{"compound": "monoclinic AlB5N3P3", "space_group": "Cm", "method": "PET-OMAD-S+D3(BJ) (machine-learned potential)", "volume [Å³ per atom]": 12}
{"compound": "tetragonal FeRu", "space_group": "P4/mmm", "method": "r2SCAN+rVV10", "remark": "doubtful", "volume [Å³ per atom]": 12}
{"compound": "CaF2-type platinum dialuminide", "method": "r2SCAN", "volume [Å³ per atom]": 17, "measured": "volume = 17.20 Å³/atom (diffraction)"}
{"compound": "MgGa3", "space_group": "Pm-3m", "method": "r2SCAN", "volume [Å³ per atom]": 18}